How well do first-principles methods describe Heusler CeAg2In?

Lattice constant a
- calculated, GGA-PBEsol: 6.994 Å
- expt.: 7.108 Å (L21 type (Heusler))

Volume
- calculated, GGA-PBEsol: 21.38 Å³/atom
- calculated, PET-OMat-S (machine-learned potential): 22.65 Å³/atom
- calculated, PBEsol+D3: 21 Å³/atom
- calculated, SevenNet-0 (machine-learned potential): 22.72 Å³/atom
- calculated, r²SCAN: 22.71 Å³/atom
- expt.: 22.45 Å³/atom (diffraction)